r2SCAN meta-GGA run on monoclinic H2MnP2O7 (C2/c), point defect Au_Mn, site fraction 1/4 finished: net spin moment of the cell = 14 μB, largest spin moment on one atom = 4.269 μB
LAK run on (100) tetragonal KBH4 surface, 4.6-Å-thick slab finished: ionization potential = 7.08 eV
PET-OMat-S (machine-learned potential) run on rhombohedral Ga2IrBa (R-3m) finished: lowest optical phonon at the zone centre (negative if imaginary) = 63.65 cm⁻¹
HSE12s run on cubic Fe5Hf (F-43m) finished: volume = 14.5 Å³/atom
HSE06 hybrid DFT run on MnAsS4 (C2/m), sheet, 1 layer finished: magnetic moment = 0.39 μB/atom
PBE0-1/3 run on orthorhombic Pt4SeS3O16 (Imm2) (remark: doubtful: the cell and its end members may not have kept one structure) finished: energy of mixing from PtSeO4 and PtSO4 in the Cmcm structure = 2.001 meV/atom
MS1 run on rhombohedral ZrV2MnO6 (R3), point defect Cd_V (site 1 of 2), site fraction 1/8 (remark: doubtful) finished: calculated widest gap near the Fermi level = 0.651 eV
SevenNet-0 (machine-learned potential) run on orthorhombic AlAu2Sr2 (Fdd2) finished: bulk modulus = 39 GPa
DFT-LDA run on cubic Ir7Nb (Fm-3m) finished: density of states within about 0.4 eV of the Fermi level = 0.768 states/eV per atom
PET-OMAD-S (machine-learned potential) run on (11-20) rhombohedral Al4Cu2Ti surface (R3m), 4.2-Å-thick slab finished: surface energy = 1.45 J/m2
HSE06 hybrid DFT run on (110) monoclinic Sc8C2N3 surface (C2/m), 16.6-Å-thick slab finished: density of states within about 0.2 eV of the Fermi level = 0.447 states/eV per atom
GGA-PBEsol run on MgY3Ni8 (Cm), neutral Ni vacancy (site 2 of 4), 36-atom cell (remark: doubtful: it relaxed to a cell whose proportions differ from the given one's by over 8%) finished: density of states within about 0.4 eV of the Fermi level = 0.787 states/eV per atom
PET-OMat-S (machine-learned potential) run on hexagonal Zn12ZrHfY2 (P-6m2) finished: shear modulus (Hill average) = 16.97 GPa, Young's modulus (Hill average) = 47.70 GPa, elastic constant C11 = 95.72 GPa, elastic constant C12 = 85.59 GPa, elastic constant C13 = 61.61 GPa, elastic constant C33 = 149.8 GPa
rev-vdW-DF2 run on In5Te2SeS2 (R-3m), (11-20) surface, 6.2 Å film finished: work function = 4.73 eV
HISS run on CaZnPH (P63mc), (11-20) surface, 9.9 Å film finished: calculated band gap = 2.28 eV
HSE06 hybrid DFT run on TlSbF6 (C2/m), (100) surface, 15.3 Å film finished: calculated band gap = 5.38 eV
SOGGA11 run on rhombohedral Zr2PS2 (R-3m) finished: density of states within about 0.4 eV of the Fermi level = 0.341 states/eV per atom
r2SCAN meta-GGA run on trigonal Zn4SSe3 (P3m1), neutral point defect Zn_S, cell size N_atoms = 32 finished: mean outward shift of the defect site's first shell of neighbours = 0.103 Å, largest shift of a host atom = 0.187 Å
r2SCAN+SOC run on orthorhombic Ir2Si (Pnma), point defect Sb_Si, site fraction 1/8 (remark: doubtful: it includes the strain energy of another functional's geometry) finished: substitution energy = 2.70 eV
r2SCAN meta-GGA run on Y4Al2O9 (P21/c) finished: volume = 13.6 Å³/atom [expt.: volume 13.60 Å³/atom (293 K, diffraction)]
BEEF-vdW run on (100) orthorhombic CoPTe surface (Pmn21), 9.0-Å-thick slab finished: work function = 5.00 eV
PBEsol+SOC run on In3GaSc2P6 (C222) finished: hole mass (harmonic mean over directions) = 0.540 m_e
GGA-PBEsol run on cubic Mo2WNb (F-43m) finished: lowest optical phonon at the zone centre (negative if imaginary) = 187.4 cm⁻¹
r2SCAN meta-GGA run on monoclinic TaSi7C8 (Cm), neutral point defect Si_C (site 2 of 8), cell size N_atoms = 32 finished: mean outward shift of the defect site's first shell of neighbours = 0.311 Å, largest shift of a host atom = 0.340 Å
DFT-LDA run on monoclinic AlGa2P3 (Pm), neutral point defect V_Al (site 2 of 2), 24-atom supercell, elemental reference states (remark: doubtful: it includes the strain energy of another functional's geometry) finished: formation energy = 4.80 eV
GGA-PBEsol run on Cd2Ge2As3P (C2) finished: reflectance at 589 nm = 41.07 %, refractive index at 589 nm = 3.598, extinction coefficient at 589 nm = 1.811, refractive index at 193 nm = 1.185, extinction coefficient at 193 nm = 2.392
HSE06 hybrid DFT run on (100) monoclinic Zn3Cd2S5 surface (C2), 17.6-Å-thick slab finished: calculated band gap = 2.10 eV
DFT-LDA run on trigonal Pb2K2AsSb (P3m1) (remark: doubtful: the gap is so narrow that the bands may be inverted) finished: electron effective mass = 0.26 m_e
r2SCAN+rVV10 run on tetragonal Ga3Co4Fe (P4/mmm), neutral point defect V_Ga (8-fold site), cell size N_atoms = 32 (remark: doubtful) finished: net spin moment of the cell = 21.21 μB
SOGGA run on (100) orthorhombic Zn4CdS5 surface (Imm2), 7.7-Å-thick slab finished: electron affinity = 3.78 eV
GGA-PBEsol run on (010) orthorhombic YbNi surface (Pnma), 11.7-Å-thick slab finished: mean distance to the nearest neighbour = 2.547 Å, distance between the film's outermost nuclei = 9.797 Å, shortest distance between two atoms = 2.269 Å
GGA-PBEsol run on rhombohedral BiTaNa2O6 (R3), point defect Hg_Na (site 2 of 2), site fraction 1/8 finished: substitution energy = 2.86 eV